- Cs$_3$NO$_3$I$_2$ [P321]: r2SCAN+rVV10 density ρ 4.12 g cm⁻³, cohesive energy (E$_{coh}$) 3.44 eV atom⁻¹
- Ho3ScNb4C8 [R-3m]: DFT (r2SCAN) volume per atom 13 Å³ per atom
- zinc-blende BeSe [F$\bar{4}$3m]: DFT (r2SCAN) volume per atom 17 Å³ per atom
- orthorhombic Zn$_2$SeO$_3$Cl$_2$: r2SCAN+D4 volume per atom 18 Å³ per atom [experiment: volume = 18.69 Å³/atom (diffraction)]
- Sr$_4$Sb$_2$O [I4mm]: hybrid DFT (HSE06) calculated minimum direct band gap 1.69 eV
- Mo$_3$Cs$_2$O$_{10}$ [C2/c]: r2SCAN, of the electrons alone, at long wavelengths real part of the refractive index 1.734, birefringence 0.084
- AgP$_8$I [Pc]: hybrid DFT (HSE06) calculated E$_{gap}$ 1.1 eV
- CaGeO$_3$ perovskite [Pnma]: DFT (r2SCAN) density ρ 5.15 g cm⁻³, E$_{hull}$ (compound itself excluded from the hull) 65 meV atom⁻¹, cohesive energy (E$_{coh}$) 5.37 eV atom⁻¹ [experiment: density = 5.17 g/cm³ (perovskite)]
- AuIrSc$_2$ [Fm$\bar{3}$m]: DFT (r2SCAN) volume per atom 18 Å³ per atom
- FeP$_4$ [P2$_1$/c]: hybrid DFT (HSE06) calculated minimum direct band gap 1.83 eV [experiment: FeP4 (monoclinic, P21/c): band gap = 0.32 eV (300 K, thermal gap, twice the resistivity activation energy, resistivity vs temperature)]
- Zn$_3$Ag$_2$Sc [P4/mmm]: r2SCAN+rVV10 transport spin polarization (negative if minority spins dominate) -9 %, rms group velocity of electrons at the Fermi energy 6.55 10⁵ m/s, lowest Drude plasma frequency in any crystal direction 5.32 eV, product of bulk resistivity and electron mean free path 11.0 10⁻¹⁶ Ω m², best-axis ρλ product 10.0 10⁻¹⁶ Ω m², ρλ figure of merit along the least favorable axis 13.8 10⁻¹⁶ Ω m²
- HfSeIBr [Pnma]: r2SCAN+rVV10 volume per atom 32 Å³ per atom